Computed values

Compound	Space group	Case	lab value	Functional	Remark	Result
tetragonal La₃RhTe₂	#139	-	-	TM	-	calculated band gap 0.0 eV
cubic VS₂	#205	-	-	OFR2	-	largest spin moment on one atom 2.442 μB
orthorhombic WIrO₄	#65	+0.5% (100) biaxial strain	-	r²SCAN	-	longest distance from W to its first shell of neighbours 2.020 Å; strain normal to the (100) plane -0.255 %
trigonal ordered Cd₀.₇₅Hg₀.₂₅Se₀.₂₅Te₀.₇₅	#156	-	-	r²SCAN	-	formation energy -0.5 eV per atom
ZnNi3S4	P-43m	-	-	LDA	-	volume 15 Å³ per atom
triclinic C₇H₃ClN₂O₂	#2	at p = 4.5 GPa	-	LDA	-	electron effective mass 4.27 electron masses
CsMnBr3	Pm-3m	on the lattice of CsMnCl3	unstrained CsMnBr3 (P63/mmc): ordered moment = 3.3 μB (for Mn, neutron diffraction)	r²SCAN	-	hole mass (harmonic mean over directions) 0.749 m_e; largest spin moment on one atom 4.342 μB
trigonal NaBaVF₆	#149	+0.5% (0001) biaxial strain	-	HSE06	-	largest spin moment on one atom 1.869 μB; energy relative to the unstrained cell 0.077 meV/atom; mean in-plane stress, positive in tension 0.339 GPa
monoclinic C₁₀H₁₂N₂	#14	at p = 1 GPa	-	r2SCAN+D3(BJ)	-	longest distance from H to its first shell of neighbours 1.095 Å; change in volume -6.572 %
trigonal ScTlTe₂O₈	#164	-	-	PBEsol	-	volume 18 Å³ per atom
hexagonal HfCo₇	#187	-	-	r²SCAN	without LO-TO splitting	highest zone-center phonon 262 cm⁻¹
hexagonal TaP	#189	-	-	PBEsol	-	density of states within about 0.2 eV of the Fermi level 0.398 states/eV per atom